First-principles data

[PBEsol] ordered SrS₀.₂₅Se₀.₇₅ (space group #166): static permittivity = 11.5
[r2SCAN] NaPtO6I (space group P312): static permittivity = 7.5
[r2SCAN] AgMgCl₃ (space group #148): static permittivity = 8.1
[r2SCAN] CoLaPoO₆ (space group #149): static permittivity = 15.5
[r2SCAN] ordered Cs₀.₅K₀.₅SbO₂ (space group #5): static permittivity = 8.6
[r2SCAN+D3(BJ)] NbYO₄ (space group #63): static permittivity = 10.2
[PBEsol] PdLiCsF₆ (space group #149): static permittivity = 5.5
[PBEsol+D3(BJ)] Bi₂Cu₂O₂SSe (space group #99) (remark: doubtful): static permittivity = 44.3
[r2SCAN+D4] NaAgF2 (space group P63/mmc): static permittivity = 7.2
[PBEsol] M'-LuTaO4 (space group P2/c): static permittivity = 18.0 [measured: static permittivity 16.2 (M'-type fergusonite, P2/a, ceramic, 300 K, infrared reflectivity fit)]
[PBEsol] BiCaAsO₆ (space group #149): static permittivity = 12.3
[r2SCAN] Cs₂SbOF₅ (space group #107): static permittivity = 5.5
[PBEsol] Al3BN4 (space group P-43m), at 1.5 GPa: static permittivity = 9.8
[r2SCAN] NaLiZrF6 (space group P312): static permittivity = 8.2
[r2SCAN] B4 MgSe, biaxially strained by +1.5% in the (112̄0) plane, cell otherwise fixed: static permittivity = 6.9
[PBEsol] SrCaIn4O8 (space group F-43m): static permittivity = 10.0